| Formula | Space group | expt. | Method | Result |
|---|---|---|---|---|
| bcc Fe | Im-3m, #229 | C12 = 141 GPa (α, single crystal), C44 = 112 GPa (bcc, single crystal, 298 K), ordered moment = 2.2 μB (bcc, for Fe, 0 K, neutron diffraction) | DFT-PBEsol | C12 175.9 GPa; C44 125.4 GPa; maximum local spin moment 2.101 μ_B |
| β-Co | - | C12 = 160 GPa (298 K), C44 = 92 GPa (298 K), Poisson's ratio = 0.337 (β (fcc), 298 K); Co (P63/mmc): longitudinal speed of sound = 5.827 km/s (298 K), transverse speed of sound = 3.1 km/s (293 K); Co (cubic close-packed (fcc), nanocrystalline, Fm-3m): ordered moment = 1.8 μB (film, 21.6 nm, for Co, 300 K, SQUID magnetometry) | revPBE | C12 161.3 GPa; C44 136.9 GPa; maximum local spin moment 1.678 μ_B; Poisson's ratio (Voigt–Reuss–Hill average) 0.293; speed of sound (longitudinal, polycrystalline) 6.076 km s⁻¹; transverse acoustic velocity vT in polycrystalline form 3.289 km s⁻¹ |